DFT results

| Compound | Symmetry | Case | Method | Remark | Result | experimental value |
|---|---|---|---|---|---|---|
| Na6OTe2 | #164 | - | DFT-PBEsol | - | C33 41.71 GPa; C44 17.82 GPa; Poisson's ratio (Hill) 0.244; isotropic aggregate VP 3.830 km s⁻¹; polycrystalline transverse sound velocity 2.228 km s⁻¹; Debye temperature from elastic constants 258.4 K | - |
| Al2CoNi2Rh3 | #69 | - | N12 | - | ΔEf -0.4 eV atom⁻¹ | - |
| Bi4O7 | #2 | -3% equibiaxial strain in (100) | DFT-PBEsol | doubtful | low-frequency dielectric constant 35 | - |
| AlB2-type B2Hf | #191 | [11-20] axis strained uniaxially by -3% | PET-OMAD-S (machine-learned potential) | without LO-TO splitting | ω_max(Γ) 836 cm^-1 | - |
| Ag4Al3 | #71 | -1% equibiaxial strain in (001) | BEEF-vdW | - | DOS near EF (about ±0.2 eV) 0.271 states/eV per atom; E_strained − E_unstrained 1.432 meV per atom; mean in-plane stress σ∥ (positive = tensile) -1.223 GPa | - |
| BiSSbSeTe | #8 | -1% equibiaxial strain in (100) | B1WC | - | calculated lowest direct bandgap 0.740 eV | - |
| antiperovskite OSnSr3 | - | +1.2% equibiaxial strain in (001) | DFT-r2SCAN | without LO-TO splitting | ω_max(Γ) 261 cm^-1 | - |
| black P | Cmce | - | rVV10 | without LO-TO splitting | ω_max(Γ) 452 cm^-1 | highest zone-centre phonon = 467 cm⁻¹ (orthorhombic A17 black phosphorus, Raman) |
| r-BN | - | - | DFT (LDA) | - | lowest zone-centre optic mode frequency (negative when imaginary) 724.1 cm^-1 | - |
| Ni2Ti3W | #123 | - | vdW-DF-cx | doubtful: it includes the strain energy of another functional's geometry | ΔEf -0.3 eV atom⁻¹ | - |
| NbRu | #59 | - | DFT-PBEsol | - | DOS near EF (about ±0.4 eV) 1.208 states/eV per atom; Drude plasma energy ħω_p averaged over directions 6.234 eV; product of resistivity and electron mean free path, averaged over directions 5.776 10⁻¹⁶ Ω m² | - |
| YCuZnAl | R3m | - | DFT (LDA) | - | ΔEf -0.4 eV atom⁻¹ | - |
| AlN2Sc | #160 | P = 8 GPa | DFT-HSE06 | - | calculated band-gap energy 4.2 eV | - |
| Al3C2Hf6N | #12 | - | PET-OMat-S (machine-learned potential) | - | B0 135 GPa | - |
| CuPt3Ti4 | #47 | - | PET-OMat-S (machine-learned potential) | - | polycrystalline shear modulus in the Voigt-Reuss-Hill approximation 56.80 GPa; E_VRH 153.3 GPa; Poisson's ratio (Hill) 0.350; isotropic aggregate VP 4.631 km s⁻¹; polycrystalline transverse sound velocity 2.227 km s⁻¹; Debye temperature from elastic constants 300.7 K | - |
| S2Zr | #186 | -3% equibiaxial strain in (0001) | HSE06+D3 | - | calculated lowest direct bandgap 2.503 eV; E_strained − E_unstrained 22.94 meV per atom; mean in-plane stress σ∥ (positive = tensile) -5.367 GPa | - |